Simulation summary

DFT-r2SCAN gives LuZn4 (space group I4/mmm) a heat of formation of -0.3 eV per atom. r²SCAN+rVV10 predicts that Rb2PdH3 (space group Immm) has a heat of formation of -0.3 eV per atom. r²SCAN+rVV10 predicts that KSb (space group P21/c) has a heat of formation of -0.6 eV per atom. Measurements on it find a formation enthalpy of -82.42 kJ/mol (298.15 K, National Bureau of Standards selected value). DFT-r2SCAN gives Cs2O3RbSb (space group P21) a heat of formation of -1.6 eV per atom. DFT-r2SCAN predicts that AgMg2Pd (space group Fm-3m) has a heat of formation of -0.5 eV per atom. r²SCAN+rVV10 gives GaInS3 (space group P3m1) a heat of formation of -0.8 eV per atom. DFT-r2SCAN predicts that Ba2MgSi (space group P4/mmm) has a heat of formation of -0.3 eV per atom. DFT-r2SCAN predicts that Dy2Hg2Sn (space group P4/mbm) has a heat of formation of -0.6 eV per atom.